DFT results

revPBE predicts that YbFe2O4 in R-3m has an average volume per atom of 12.8 Å3/atom. When it is measured, the volume is 12.33 Å³/atom (diffraction).
PBEsol, at 300 K with vibrations, on the crystal relaxed again in that gives Be4Si2O7(OH)2 in Cmc21 an average volume per atom of 9.1 Å3/atom. Experimentally, it has a volume of 8.94 Å³/atom (diffraction).
HSEsol predicts that BaSi2O5 in Pnma has a calculated band gap of 6.59 eV.
r²SCAN+D3 predicts that rock-salt SrO in Fm-3m has a formation enthalpy of -3.05 eV/atom. Experimentally, SrO (Fm-3m) has a formation enthalpy of -592 kJ/mol (NaCl type, 298 K).
G₀W₀@r²SCAN gives wurtzite cadmium selenide (on the r2SCAN+rVV10 structure) a calculated band gap of 1.89 eV. In experiments on CdSe (P63mc), the band gap is 1.74 eV (hexagonal).
vdW-DF3-opt2 predicts that K2FeGe3Se8 in P21 has a unit-cell edge length a of 7.396 Å, a unit-cell edge length b of 12.089 Å, a c lattice constant of 17.559 Å and a unit cell parameter beta of 96.53 degrees.
LAK predicts that monoclinic LuCd4O(BO3)3 in No. 8 has a unit-cell edge length a of 7.996 Å, a unit-cell edge length b of 15.897 Å, a c lattice constant of 3.485 Å and a unit cell parameter beta of 100.08 degrees.
vdW-DF-cx gives orthorhombic chromium monoboride a unit-cell edge length a of 2.905 Å, a unit-cell edge length b of 7.799 Å and a c lattice constant of 2.903 Å. Measurements on it find a = 2.967, b = 7.853, c = 2.927 Å (polycrystal, X-ray diffraction, on the paper's own axes).
r²SCAN+D4 predicts that orthorhombic Na3VB6O13 in No. 19 has a unit-cell edge length a of 7.636 Å, a unit-cell edge length b of 10.151 Å and a c lattice constant of 12.367 Å. As measured, it has a = 7.736, b = 10.188, c = 12.57 Å (273 K, diffraction, on the paper's own axes).
RPBE predicts that rhombohedral CrBr3 (chromium tribromide) in No. 148 (remark: it relaxed far from the starting structure) has a maximum phonon frequency at Γ with the non-analytical term correction of 283 cm^-1.
HSE06+D3 predicts that orthorhombic Eu3Sb4S9 in No. 62 has a μ_spin(Eu) of 6.89 Bohr magnetons.
vdW-DF-cx gives hexagonal Hf5Sn3 in No. 193 a formation enthalpy of -0.43 eV/atom.
r²SCAN0 predicts that EuPd2Si2 in I4/mmm has a formation enthalpy of -0.85 eV/atom.
MACE-MPA-0 (a learned potential that was trained on PBE), at its own relaxed structure and not DFT's gives cubic CoS2 (cobalt disulfide) in No. 205 an average volume per atom of 13.6 Å3/atom. Experimentally, it has a volume of 14.16 Å³/atom (295 K, diffraction).
vdW-DF2 predicts that CuSiO3·H2O in R-3 (remark: in its own antiferromagnetic order) has a net magnetic moment μ of 0.00 Bohr magnetons per atom.
DD-r²SCANH with spin-orbit coupling predicts that monoclinic Na2In2GeS6 in No. 9 (on the r2SCAN+rVV10 structure) has a calculated minimum direct band gap of 4.18 eV. As measured, Na2In2GeS6 (Cc) has a band gap of 3.17 eV (powder, 298 K, UV-vis diffuse reflectance).